Computed values

DFT-r2SCAN predicts that ScZr4C4O (I4/m) has a mass density of 6.16 g cm⁻³, a decomposition energy ΔEd (compound minus competing phases) of 14 meV per atom, a cohesive energy (E_coh) of 7.46 eV per atom and a D(EF) of 0.16 per eV per atom.
DFT-r2SCAN predicts that Al2CTe (Pna21) has a low-frequency dielectric constant of 13.4.
HSE06, on the structure from r²SCAN gives SiBC2 (F-43m) a HSE06 electronic dielectric constant of 4.47.
r²SCAN+rVV10 gives Li4ZnP2 (I212121) a formation energy per atom of -0.70 eV per atom.
DFT-r2SCAN predicts that RbTi4Ge4Te4 (Cmmm) has a bulk modulus B of 41 GPa.
r²SCANh predicts that orthorhombic CaGe2O5 has a cell volume per atom of 10.8 A^3/atom. Experimentally, CaGe2O5 (P1) has a volume of 11.28 Å³/atom (diffraction).
r²SCAN+U gives the (01-12) facet of Ni2Mn2Cr2O9 (P-3c1) an E_vac − E_VBM of 5.61 eV.
DFT-HSE06 predicts that ZnCoS2 (I-42d) has a theoretical electronic band gap of 3.22 eV.
DFT-r2SCAN gives LiTi6N7 (R-3) a mass density of 4.99 g cm⁻³, a decomposition energy ΔEd (compound minus competing phases) of -7 meV per atom, a cohesive energy (E_coh) of 6.37 eV per atom and a D(EF) of 0.29 per eV per atom.
Boltzmann transport in two models of scattering (r²SCAN's bands fitted to HSE06's, with spin-orbit coupling) predicts that Ag2AuGe2Si3P6 (I-42m) (temperature: 900, bands: hse06, doping: 19) has a two-signed Seebeck coefficient at 900 K of -109 μV K⁻¹.
rev-vdW-DF2 gives WMoSe4 (P-6m2) a formation energy per atom of -0.62 eV per atom.
DFT-r2SCAN predicts that ScZr3N4 (Pm-3m) has a formation energy per atom of -2.02 eV per atom.
strained cells' stresses (r²SCAN+rVV10) predicts that Sn2SeS (Pmc21) (temperature: 900, bands: hse06, carriers: holes, doping: 19) has a longitudinal elastic constant supplied to AMSET of 59 GPa.
DFT-r2SCAN gives CaZn2Al2Ge2 (P-6m2) an intraband plasma energy at the r2SCAN level of 2.84 eV, an electrical resistivity of a square nanowire 8 nm wide at 300 K (r2SCAN) of 46.7 μΩ-cm, a phonon contribution to the resistivity at 77 K (Ziman formula, r2SCAN meta-GGA) of 3.57 μΩ-cm, a Drude relaxation time at 300 K (r2SCAN) of 27.7 fs, a phonon-limited temperature coefficient of resistivity α (r2SCAN, 300 K) of 0.363 % per K and a resistivity anisotropy ρ_max/ρ_min of 6.17.
DD-r²SCANH with spin-orbit coupling predicts that Cs2PbSi (I-42d) has a theoretical electronic band gap of 1.39 eV.
DFT-r2SCAN gives Ce2Lu10Pt3Al2Sn7O42 (P-3m1) a G of 102 GPa and a Young modulus of 262 GPa.
DFT-r2SCAN gives Al3Ti8O16 (P-4m2) a theoretical electronic band gap of 0.00 eV.
GW (G0W0 from r²SCAN) predicts that InGa3O6 (R3) (start: r²SCAN) has a theoretical electronic band gap of 4.37 eV. When (In0.25Ga0.75)2O3 (alloy) is measured, the band gap is 4.55 eV (PLD film).
phonons alone in r²SCAN, at 300 K gives Nb2N (Pbcn) (spin-orbit: if heavy) a phonon-limited electrical resistivity at 300 K (r2SCAN, including any spin-orbit correction) of 35.60 μΩ-cm and a r2SCAN electron mean free path at 300 K, including any spin-orbit correction of 4.1 nm.
DFT-r2SCAN gives Na2Mg2Al(PO4)3 (Iba2) a net spin moment of 0.00 Bohr magnetons per atom.
DFT-PBEsol gives Y2MnO5 (C2/m) a mass density of 5.16 g cm⁻³ and a decomposition energy ΔEd (compound minus competing phases) of 24 meV per atom.
DFT-HSE06 gives ScSbSe3 (R3m) a HSE06 minimum same-k energy spacing from the lowest conduction band to the next near the conduction band minimum (up to 5 eV) of 0.50 eV and a limited electron m*_DOS (HSE06) of 0.68 mₑ.
Boltzmann equation in PET-MAD, on a structure that the potential relaxed and DFT didn't gives LaHfZr4GeNbO16 (P21) (temperature: 300) an orientationally averaged κph at T = 300 K from the BTE with MLIP force constants of 1.56 W/m·K, a phonon thermal conductivity in the direction of highest conductivity at 300 K from Boltzmann transport calculations with an ML potential of 1.80 W/m·K, a lowest directional lattice thermal conductivity at 300 K from the Boltzmann transport equation with a machine-learning interatomic potential of 1.38 W/m·K, an anisotropy factor κ_lat(max)/κ_lat(min) at T = 300 K from the BTE with MLIP force constants of 1.31, a κL,avg (300 K, isotopically pure, BTE, MLIP) of 1.56 W/m·K and a mode-averaged relative phonon linewidth ⟨Γ/ω⟩ (MLFF + BTE, 300 K) of 3.14 %.
Boltzmann equation in r²SCAN+U predicts that NiO2 (Fd-3m) (temperature: 300) has a κl,avg at T = 300 K from r²SCAN+U of 96.0 W/m·K, a lattice thermal conductivity along the least conductive direction at 300 K (BTE, r2SCAN+U) of 96.01 W/m·K, a ratio of maximum to minimum directional lattice thermal conductivity at 300 K from the Boltzmann transport equation with r2SCAN+U of 1.00, a mean fractional linewidth ⟨Γ/ω⟩ at T = 300 K from the r2SCAN+U phonon Boltzmann equation of 0.20 % and a coherence fraction κC/κL at 300 K (r2SCAN+U, BTE) of 1.00 %.